According to HSEsol, MgHgTe2 (I-42d) has a magnetic moment of 0.0 Bohr magnetons per atom. According to r2SCAN meta-GGA, Ba₃WN₃ (P6₃/m) has a volumetric mass density of 6.16 g/cm3, a decomposition energy ΔE_d (compound minus competing phases) of 34 meV per atom, a cohesive energy (E_coh) of 5.01 eV atom⁻¹ and a density of states at the Fermi level of 0.14 per eV per atom. At the r2SCAN meta-GGA level, Zr₅O₂ (C2/c) shows an intrinsic resistivity at 300 K of 80 μΩ·cm. According to r2SCAN meta-GGA, Sc₄HgS₂ (Cmcm) has a volumetric mass density of 5.22 g/cm3, a decomposition energy ΔE_d (compound minus competing phases) of 2 meV per atom, a cohesive energy (E_coh) of 4.62 eV atom⁻¹ and a density of states at the Fermi level of 0.63 per eV per atom. According to fully quasi-harmonic phonons in HSE06 (with r²SCAN's k-mesh correction), TiMoB₂ (Amm2) has a HSE06 fully quasi-harmonic mean linear CTE at room temperature of 4.9 10⁻⁶/K. According to r2SCAN meta-GGA, rhombohedral HoOF has an ω_max(Γ) without LO-TO splitting of 493 cm-1, a dominant Raman peak position (120–400 cm⁻¹ window) of 186 cm-1, an absolute Raman efficiency of the dominant line in the 120–400 cm⁻¹ window of 23.5 10⁻⁹ per cm and steradian, a peak area of the strongest Raman mode in the 120–400 cm⁻¹ region normalized to the area of the entire spectrum of 13 % and a total Raman dS/dΩ (non-LO modes, 120–400 cm⁻¹) of 37.5 10⁻⁹ per cm and steradian. According to r2SCAN meta-GGA, BaRh2Zn3 (P6/mmm) has a computed band gap of 0.0 eV. According to r2SCAN meta-GGA, tetragonal YOF (P4/nmm) has an average volume per atom of 13 Å³ per atom. In experiments on YOF (R-3m), the volume is 13.10 Å³/atom (diffraction). At the r2SCAN meta-GGA level, Ba5Sb3O (I4/mcm) shows an incompressibility of 29 GPa. At the HSE06 hybrid DFT level, Cu₂HgSiTe₂Se₂ (C2) shows a computed direct gap E_g^dir of 0.83 eV. At the r2SCAN meta-GGA level, Hf₃InN (Pm3̄m) shows a plasma frequency anisotropy ω_p,mid/ω_p,max along the principal axes of 1, a solar absorption efficiency of a flat surface of 47 %, a visible light transmittance of a film 200 nm thick of 0.00 %, a −ε_1/ε_2 at 555 nm of 0.00, a R at 555 nm of 41 % and a reflectance difference between polarizations at 555 nm of 0 points. At the r2SCAN meta-GGA level, Th₃C₂Cl (P6₃/mmc) shows a computed band gap of 0.0 eV. At the linear response in r²SCAN level, Zr₃CuO (Cmcm) shows an EPC constant λ of 0.73. According to r2SCAN meta-GGA, MgS (F4̄3m) has a Debye velocity v_D of 3.54 km s⁻¹, a maximum sound velocity over all directions of 7.07 km s⁻¹, a minimum sound velocity over all directions of 2.36 km s⁻¹, a Z_ac (polycrystalline) of 13.6 MRayl and a minimum lattice thermal conductivity at room temperature (Cahill model) of 0.80 W/(m·K). According to r2SCAN meta-GGA, the (112) surface plane of Hg₆Tl (P4/mmm) has an E_vac − E_F of 4.0 eV. At the r2SCAN meta-GGA level, MgIr₆Al₅ (Immm) shows a hyperbolic window width ΔE of 0.00 eV, a C* of 4, a CIELAB L* of 72.6, a red–green coordinate a* of 1, a CIELAB b* of 4 and a plasma frequency anisotropy ω_p,mid/ω_p,max along the principal axes of 1. According to r2SCAN meta-GGA, the (101̄2) surface plane of GaTi₄N₃ (P6₃/mmc) has an E_vac − E_F of 3.3 eV. At the r2SCAN meta-GGA level, Ti₅Zn₂Al (I4/mmm) (remark: the magnetic order is undecided) shows a site magnetic moment (max.) of 0.56 μ_B, a magnetization of 0.21 T and a Fermi-level spin polarization magnitude of 1 %. At the r²SCAN+rVV10 level, YSbTe (Pnma) shows a volumetric mass density of 6.64 g/cm3, a decomposition energy ΔE_d (compound minus competing phases) of 31 meV per atom and a cohesive energy (E_coh) of 4.47 eV atom⁻¹. At the r2SCAN meta-GGA level, the (310) surface of A15 Mo3Al (Pm-3n) shows an E_vac − E_F of 4.4 eV. At the r2SCAN meta-GGA level, α-BiTaO₄ shows a phononic thermal conductivity κ_ph parallel to the crystallographic a axis at room temperature from the BTE at the r2SCAN level of 4.20 W/(m·K), a b-axis lattice thermal conductivity at room temperature from the Boltzmann transport equation with r2SCAN of 3.14 W/(m·K), a r2SCAN BTE lattice thermal conductivity along c at room temperature of 3.15 W/(m·K), a phonon mean-free-path at a normalised accumulated thermal conductivity of 0.5 at room temperature (Peierls–Boltzmann equation, r²SCAN) of 8.8 nm, an isotopically pure average lattice thermal conductivity at room temperature (r2SCAN, BTE) of 3.50 W/(m·K) and a fractional four-phonon contribution to the inverse lifetime of heat-carrying phonons at room temperature from Boltzmann transport theory at the r2SCAN level of 10.0 %. At the r2SCAN meta-GGA level, the (001) surface plane of Mn₇(PO₄)₆ (P1̄) shows a valence band maximum below the vacuum level of 5.8 eV. According to r2SCAN meta-GGA, Ba₂YAg₅S₆ (C2/m) has a formation enthalpy of -1.2 eV atom⁻¹. According to r²SCAN+rVV10, the (001) surface plane of AgCd₂InS₄ (I4̄2m) has a surface energy of 0.7 J/m^2. According to r2SCAN meta-GGA, K₃GaTe₃ (P2₁/c) has a magnetic moment of 0.0 Bohr magnetons per atom. At the r2SCAN meta-GGA level, Cu₃Cr₄Se₈ (Imm2) shows an average volume per atom of 20 Å³ per atom. At the r²SCAN+rVV10 level, imiterite Ag₂HgS₂ shows a volumetric mass density of 7.88 g/cm3, a decomposition energy ΔE_d (compound minus competing phases) of -4 meV per atom and a cohesive energy (E_coh) of 2.81 eV atom⁻¹. Measurements on it find a density of 7.85 g/cm³ (imiterite). According to r2SCAN meta-GGA, Hf₂GaN (P6₃/mmc) has an average volume per atom of 15 Å³ per atom. At the r²SCAN+rVV10 level, Y₂CuTe (Cmcm) shows an incompressibility of 69 GPa. According to r²SCAN+rVV10, the (031) surface of PaVO5 (Pbcm) has a valence band maximum below the vacuum level of 7.1 eV. According to r2SCAN meta-GGA, Lu₂TiO₅ (Cmcm) has a computed band gap of 3.3 eV. At the r2SCAN meta-GGA level, Ca₃Cu₄Si₄ (Immm) shows an average volume per atom of 18 Å³ per atom.